When RbKHg₂F₆ (Pmc2₁, #26) is calculated with r²SCAN+rVV10, the cell volume per atom is 17 Å^3/atom.
When lithium fluoride (Pnma, #62) is calculated with r2SCAN, the cell volume per atom is 9 Å^3/atom. In the lab, LiF (Fm-3m) shows a volume of 8.17 Å³/atom (diffraction).
We ran HSE06 on CuHf₂V₆O₁₈ (P1̄, #2) and found that its cell volume per atom is 13 Å^3/atom.
When Fe19As10 (P4) is calculated with r2SCAN, the cell volume per atom is 14 Å^3/atom.
We ran r2SCAN on Ca₉Ir (P3̄m1, #164) and found that its cell volume per atom is 40 Å^3/atom.
We ran r2SCAN on Y₂O (P3̄m1, #164) (spin-restricted) and found that its cell volume per atom is 24 Å^3/atom.
When CaCu₂O₄ (I4₁/a, #88) is calculated with r²SCAN+U, the cell volume per atom is 11 Å^3/atom.
We ran r2SCAN on Nb₃MoBS₄ (I4/mcm, #140) and found that its cell volume per atom is 29 Å^3/atom.
We ran r²SCAN+rVV10 on rocksalt scandium monosulfide (Fm3̄m, #225) and found that its cell volume per atom is 18 Å^3/atom. Experiment gives it a volume of 17.23 Å³/atom (diffraction).
When Ni5PtZn2 (P-4m2) is calculated with r2SCAN, the cell volume per atom is 12 Å^3/atom.
We ran r²SCAN+rVV10 on Cu2CdSn3S8 (P4332) (no spin) and found that its cell volume per atom is 21 Å^3/atom.
When Nb₂Mo₂O₁₁ (Pmn2₁, #31) is calculated with r2SCAN, the cell volume per atom is 14 Å^3/atom.
We ran r²SCAN+rVV10 on CsCaSb (P4/nmm) and found that its cell volume per atom is 43 Å^3/atom.
When Hg2Cd3ZnF12 (Pmm2) is calculated with r²SCAN+rVV10, the cell volume per atom is 13 Å^3/atom.
We ran r²SCAN+rVV10 on 2H-tungsten diselenide and found that its cell volume per atom is 21 Å^3/atom. Experimentally, WSe2 (P63/mmc) has a volume of 20.15 Å³/atom (diffraction).
We ran r²SCAN+rVV10 on K3Hg6Cd2VS12 (I222) and found that its cell volume per atom is 26 Å^3/atom.
When silicon pyrophosphate (P6₃/m, #176) is calculated with r2SCAN, the cell volume per atom is 12 Å^3/atom. When SiP2O7 (P21/c) is measured, the volume is 11.01 Å³/atom (diffraction).
When Au₂SiO₃ (C2/c, #15) is calculated with r2SCAN, the cell volume per atom is 16 Å^3/atom.
When Fe₁₃Co₃ (P4/mmm, #123) is calculated with r2SCAN, the cell volume per atom is 11 Å^3/atom.
When Al₂H₄BC₂P₂O₈(PO₄) (P1̄, #2) is calculated with HSE06, the cell volume per atom is 12 Å^3/atom.
When ZnBe3Se4 (I-42m) is calculated with r2SCAN, the cell volume per atom is 18 Å^3/atom.
When silica (I4/m, #87) is calculated with r2SCAN, the cell volume per atom is 19 Å^3/atom. When SiO2 (P3121) is measured, the volume is 12.58 Å³/atom (diffraction).
When sodium bromide (F4̄3m, #216) is calculated with r²SCAN+rVV10, the cell volume per atom is 34 Å^3/atom. As measured, NaBr (Fm-3m) has a volume of 26.65 Å³/atom (305 K, diffraction).
When Zr₃₂N₄₃ (C2/m, #12) is calculated with r2SCAN, the cell volume per atom is 14 Å^3/atom.
When Cs8Na4La4H8OF14 (Pmm2) is calculated with r²SCAN0, the cell volume per atom is 21 Å^3/atom.
When Heusler Pd2TiAl (Fm-3m) is calculated with r2SCAN, the cell volume per atom is 15 Å^3/atom.
We ran r2SCAN on ZnGeWO₆ (P312, #149) and found that its cell volume per atom is 10 Å^3/atom.
We ran PBEsol on Ti₈Pt₈InSi₇ (F4̄3m, #216) and found that its cell volume per atom is 17 Å^3/atom.
When BaHf₂SnSe₂S₄ (Pmn2₁, #31) is calculated with r²SCAN+rVV10, the cell volume per atom is 24 Å^3/atom.
We ran SCAN on CaGe2O5 (Pbam) and found that its cell volume per atom is 11 Å^3/atom. As measured, CaGe2O5 (P1) has a volume of 11.28 Å³/atom (diffraction).
We ran r2SCAN on KNbN₂ (P2₁2₁2₁, #19) and found that its cell volume per atom is 19 Å^3/atom.
We ran r²SCAN+rVV10 on CsNi3Ge2Si2 (R-3m) (no spin) and found that its cell volume per atom is 19 Å^3/atom.